Simulation summary

At the r2SCAN+rVV10 level, Rb2TeI6 in I4/m shows an E$_{form}$ of -0.89 eV per atom.
At the PBEsol level, TiVAs$_2$ in #164 shows an E$_{form}$ of -0.70 eV per atom.
According to r²SCAN, Cs$_3$PaO$_4$ in #25 has a cell volume per atom of 24.3 Å3/atom.
According to PBE, Hf$_2$Ir$_2$Sn in #156 has a calculated E$_g$^dir of 0.39 eV.
According to PBE, Ni4H3 in Pm-3m has an E$_{form}$ of -0.01 eV per atom.
At the r²SCAN level, ScNi$_4$Sb in #216 shows a D$_{calc}$ of 8.29 g/cc, an energy of cohesion of 4.54 eV per atom and a D(E$_F$) of 0.991 per eV per atom.
At the HSE06 level, DySiS3 in R-3 (remark: 4f levels left out) shows a calculated E$_{gap}$ of 2.13 eV.
According to r²SCAN, SrZr$_2$SnS$_6$ in #31 has a magnetic moment of 0.00 μB/atom.
At the r²SCAN level, CeMn2SiN in Cmcm shows a magnetic moment of 0.00 μB/atom.
At the HSE06 level, Li$_2$MgSiS$_4$ in #31 shows a calculated E$_{gap}$ of 4.50 eV.
According to PBE, PdPtF6 in R-3 has a maximum local moment m$_{max}$ of 1.27 Bohr magnetons, a magnetization of 0.21 T and an energy advantage of parallel spin alignment over the best alternative arrangement of 7 meV per magnetic atom. In experiments on it, the saturation moment per atom is 0.212 μB (LiSbF6 type, 4.2 K, magnetization vs 1/H).
According to r²SCAN, Ta3Si5P in C2 has a D$_{calc}$ of 9.22 g/cc, an energy relative to the most stable decomposition products of 83 meV per atom, an energy of cohesion of 6.07 eV per atom and a D(E$_F$) of 0.24 per eV per atom.
At the HSE06 level, K3AuO2 in Pnnm shows an E$_{form}$ of -0.99 eV per atom.
At the r2SCAN+rVV10 level, TlHgF$_3$ in #62 (no spin) shows a D$_{calc}$ of 9.26 g/cc and an energy of cohesion of 2.90 eV per atom.
At the r²SCAN level, HfRhIn in F-43m shows a magnetic moment of 0.24 μB/atom.
At the r²SCAN level, Rh$_2$Pt$_6$B in #194 shows a maximum local moment m$_{max}$ of 0.20 Bohr magnetons, a magnetization of 0.10 T, an absolute DOS spin polarization at E$_F$ of 7 % and an energy advantage of parallel spin alignment over the best alternative arrangement of 0.0 meV per magnetic atom.
At the an optimally tuned hybrid (PBE-based, with a spin-orbit correction) level, LiAlTe2 in I-42d shows a calculated optimally tuned hybrid-functional separation between the lowest direct gap and the fundamental gap of 0.00 eV.
At the HSE06 level, Rb3(OH)3·2H2O in Pm shows a calculated E$_{gap}$ of 5.61 eV.
According to r²SCAN, EuPd$_2$As$_2$ in #139 has a D$_{calc}$ of 8.85 g/cc, an energy relative to the most stable decomposition products of -6 meV per atom, an energy of cohesion of 4.10 eV per atom and a D(E$_F$) of 0.49 per eV per atom.
At the HSEsol level, β-AgI in #186 shows a calculated E$_{gap}$ of 2.38 eV. Experiment gives it a band gap of 2.8 eV.
According to r2SCAN+U, cubic CaMnO$_3$ has an E$_{form}$ of -2.49 eV per atom. As measured, CaMnO3 (Pnma) has a formation enthalpy of -1238 kJ/mol (powder).
At the r²SCAN level, TaNiOs2 in Pnma shows an energy of cohesion of 7.42 eV per atom and a D(E$_F$) of 0.54 per eV per atom.
At the PBEsol+DMFT at 600 K with a fixed double counting, paramagnetic level, CoNi8In5 in Amm2 (double counting: fixed, kelvin: 600) shows a DMFT gap in the paramagnetic phase of 0.0 eV, a ratio of the DMFT effective mass to the band mass of 3.2, a Sommerfeld coefficient γ per formula unit from DMFT of 88.4 mJ/(mol K²), a maximum single-axis long-lived local moment of the paramagnetic phase from DMFT of 1.3 Bohr magnetons and a largest DMFT instantaneous local moment m$_{inst}$ along the spin quantisation axis of 1.74 Bohr magnetons.
According to PBE, EuNi2P2 in I4/mmm has a magnetic moment of 0.00 μB/atom.
At the PBE level, La5SbSe4 in I4/mmm shows a magnetic moment of 0.00 μB/atom.
At the r²SCAN level, Nb$_3$Co$_3$Be$_2$P in #174 shows a magnetic moment of 0.00 μB/atom.
At the r²SCAN level, MgPdH6 in Fm-3m shows a magnetic moment of 0.00 μB/atom.
According to LAK, K$_2$SiP$_2$ in #72 has a D$_{calc}$ of 2.07 g/cc and an energy relative to the most stable decomposition products of -110 meV per atom.
At the evGW0 level, Sr$_2$NCl in #166 shows a calculated E$_{gap}$ of 3.40 eV.
According to PBE, TmMgGa in #189 has a shear modulus of 50 GPa and a Young's modulus E of 119 GPa.
According to HSE06, Rb$_2$CuP in #63 has a cell volume per atom of 29.8 Å3/atom.
According to r²SCAN, CaCdO$_2$ in #141 has a D$_{calc}$ of 5.74 g/cc, an energy relative to the most stable decomposition products of -6 meV per atom and an energy of cohesion of 4.46 eV per atom.